We ran r2SCAN+U on Fe(BF<sub>4</sub>)F [C2/c] and found that its largest atomic moment is 3.39 μB, its magnetisation is 0.00 T and its lead of parallel spins over the best other order is -18 meV per magnetic atom.
When cesium cobalt iron oxide (Cs<sub>3</sub>CoFeO<sub>5</sub>) [Ama2] is calculated with r2SCAN+U, the largest atomic moment is 3.50 μB, the magnetisation is 0.00 T and the lead of parallel spins over the best other order is -378 meV per magnetic atom.
We ran PBE on NiTi(BO<sub>3</sub>)<sub>2</sub> [R-3] and found that its largest atomic moment is 1.57 μB, its magnetisation is 0.00 T and its lead of parallel spins over the best other order is -9 meV per magnetic atom.
We ran HSE06 on barium technetium oxide (Ba<sub>2</sub>TcO<sub>4</sub>) [Pbam] and found that its largest atomic moment is 1.75 μB, its magnetisation is 0.00 T and its lead of parallel spins over the best other order is -8 meV per magnetic atom.
We ran r2SCAN+rVV10 on molybdenum tetrachloride [C2/m] and found that its largest atomic moment is 0.63 μB, its magnetisation is 0.10 T, its size of the spin polarisation at Fermi level is 100 % and its lead of parallel spins over the best other order is 1 meV per magnetic atom.
When ytterbium iridium boride (YbIr<sub>3</sub>B<sub>2</sub>) [P6/mmm] is calculated with PBE, the largest atomic moment is 0.16 μB, the magnetisation is 0.02 T, the size of the spin polarisation at Fermi level is 57 % and the lead of parallel spins over the best other order is 1 meV per magnetic atom.
When Ba<sub>2</sub>Cu(PO<sub>4</sub>)<sub>2</sub> [C2/m] is calculated with HSE06, the largest atomic moment is 0.76 μB, the magnetisation is 0.00 T and the lead of parallel spins over the best other order is -7 meV per magnetic atom.
We ran r²SCAN on yttrium chromium oxide (YCr<sub>2</sub>O<sub>6</sub>) [P-31m] and found that its largest atomic moment is 1.48 μB, its magnetisation is 0.35 T, its size of the spin polarisation at Fermi level is 100 % and its lead of parallel spins over the best other order is 30 meV per magnetic atom.
We ran r²SCAN on lanthanum cobalt oxide (La<sub>8</sub>CoO) [P-3m1] and found that its largest atomic moment is 1.63 μB and its size of the spin polarisation at Fermi level is 8 %.
We ran r2SCAN+U+rVV10 on KNiCrF6 [Imma] and found that its largest atomic moment is 2.38 μB, its magnetisation is 0.09 T and its lead of parallel spins over the best other order is -9 meV per magnetic atom.
When KAg2FeV2O8 [P-3] is calculated with r2SCAN+U, the largest atomic moment is 4.03 μB, the magnetisation is 0.00 T and the lead of parallel spins over the best other order is -1 meV per magnetic atom. When KAg2FeV2O8 (P-3) is measured, the ordered moment is 3 μB (for Fe, 1.5 K, neutron powder diffraction).
When Cu<sub>2</sub>Ni<sub>6</sub>O<sub>7</sub>(OH)<sub>2</sub> [C2/m] is calculated with r2SCAN+rVV10, the largest atomic moment is 1.61 μB, the magnetisation is 0.00 T and the lead of parallel spins over the best other order is -58 meV per magnetic atom.
We ran r²SCAN on intermetallic Ti<sub>3</sub>Tl [Pm-3m] and found that its largest atomic moment is 1.31 μB, its magnetisation is 0.75 T, its size of the spin polarisation at Fermi level is 51 % and its lead of parallel spins over the best other order is 52 meV per magnetic atom.
We ran r²SCAN on hafnium manganese silicide (HfMn<sub>2</sub>Si<sub>2</sub>) [Pbcm] and found that its largest atomic moment is 2.72 μB, its magnetisation is 0.00 T, its size of the spin polarisation at Fermi level is 0.0 % and its lead of parallel spins over the best other order is -23 meV per magnetic atom.
When GdReN3 [P63/mmc] is calculated with r²SCAN, the largest atomic moment is 6.85 μB, the magnetisation is 0.00 T, the size of the spin polarisation at Fermi level is 0.0 % and the lead of parallel spins over the best other order is -1 meV per magnetic atom.
When zinc iron rhenium oxide (ZnFe<sub>2</sub>ReO<sub>6</sub>) [R3] is calculated with r²SCAN, the largest atomic moment is 3.71 μB, the magnetisation is 0.00 T and the lead of parallel spins over the best other order is -27 meV per magnetic atom.
When lithium cobalt iron oxide (Li<sub>2</sub>CoFeO<sub>4</sub>) [P2/m] is calculated with r²SCAN, the largest atomic moment is 3.90 μB, the magnetisation is 0.00 T and the lead of parallel spins over the best other order is -4 meV per magnetic atom.
When KMn<sub>2</sub>PS [I4mm] is calculated with r²SCAN, the largest atomic moment is 3.82 μB, the magnetisation is 0.00 T and the lead of parallel spins over the best other order is -541.5 meV per magnetic atom.
We ran r2SCAN+rVV10 on aluminum ruthenium oxide (AlRuO<sub>4</sub>) [I4<sub>1</sub>md] and found that its largest atomic moment is 1.40 μB and its magnetisation is 0.00 T.
We ran r2SCAN+U on lanthanum iron iridium oxide (La<sub>2</sub>FeIrO<sub>6</sub>) [P2<sub>1</sub>/c] and found that its largest atomic moment is 3.91 μB, its magnetisation is 0.00 T and its lead of parallel spins over the best other order is -10 meV per magnetic atom.
When molybdenum manganese silicide (MoMnSi) [Cmcm] is calculated with r²SCAN, the largest atomic moment is 2.09 μB, the magnetisation is 0.00 T, the size of the spin polarisation at Fermi level is 0.0 % and the lead of parallel spins over the best other order is -5 meV per magnetic atom.
We ran r2SCAN+U on manganese fluoride (Mn<sub>3</sub>F<sub>8</sub>) [P-1] and found that its largest atomic moment is 4.16 μB and its magnetisation is 1.02 T.
When Li2Sr2Ni2N3 [I4/mmm] is calculated with r²SCAN, the largest atomic moment is 0.89 μB, the magnetisation is 0.00 T, the size of the spin polarisation at Fermi level is 0.0 % and the lead of parallel spins over the best other order is -7 meV per magnetic atom.
When vanadium tungsten carbide (VW<sub>4</sub>C<sub>5</sub>) [R-3m] is calculated with r²SCAN, the largest atomic moment is 0.63 μB, the magnetisation is 0.00 T, the size of the spin polarisation at Fermi level is 0.0 % and the lead of parallel spins over the best other order is -1 meV per magnetic atom.